When Y2AlBN4 (Cm) is calculated with GLLB-SC, the mh* (harmonic average over directions) is 1.873 mₑ.
We ran PBE on hexagonal K3Sb and found that its average volume per atom is 44.2 Å^3/atom. Experiment gives K3Sb (P63/mmc) a volume of 42.02 Å³/atom (diffraction).
We ran PBEsol on Li2AgSn (F-43m) (remark: without LO-TO splitting) and found that its top zone-centre optical mode is 346 cm^-1.
We ran r2SCAN on TaZr2N3 (I4/mmm) (+1.5% [100] uniaxial strain) and found that its calculated band gap is 0.00 eV.
When TaNbMo2Ni12 (Pmm2) (-0.75% biaxial strain parallel to (001)) is calculated with LDA, the lattice parameter a is 4.925 Å, the cell length b is 8.251 Å, the lattice parameter c is 4.437 Å, the D_calc is 10.78 g/cm^3, the average distance from each atom to its closest neighbor is 2.440 Å and the shortest bond length from Ta to its first coordination sphere is 2.463 Å.
We ran PBE on Ba5Cr2Al3Sn (P-6m2) and found that its average volume per atom is 33.7 Å^3/atom.
When TmNiP (F-43m) is calculated with r2SCAN, the average volume per atom is 17.0 Å^3/atom.
When TiWNi3Al3 (R3m) (applied [11-20]–[0001] shear of +1.2%) is calculated with PBEsol, the average distance from each atom to its closest neighbor is 2.463 Å, the shortest bond length from Al to its first coordination sphere is 2.497 Å and the d_max from Al to its first coordination shell is 2.954 Å.
When InGaZnO4 (R3m) (-1% uniaxial strain along [0001]) is calculated with PBEsol, the average lateral strain is 0.329 %.
We ran PBE on Cu2NiSn (Cmcm) (+0.5% biaxial strain parallel to (001)) and found that its lattice parameter a is 5.396 Å, its cell length b is 9.667 Å, its lattice parameter c is 4.311 Å, its D_calc is 8.995 g/cm^3, its average distance from each atom to its closest neighbor is 2.595 Å and its shortest bond length from Ni to its first coordination sphere is 2.642 Å.
When PtCoNi2Si4 (Pm) is calculated with SevenNet-0 (machine-learned potential) (remark: doubtful: it relaxed to a cell whose proportions differ from the given one's by over 8%; without LO-TO splitting), the top zone-centre optical mode is 367 cm^-1.
We ran r2SCAN on Ba2MnMoO6 (I4/mmm) (remark: not the ground state) and found that its magnetization M is 0.50 μB/atom.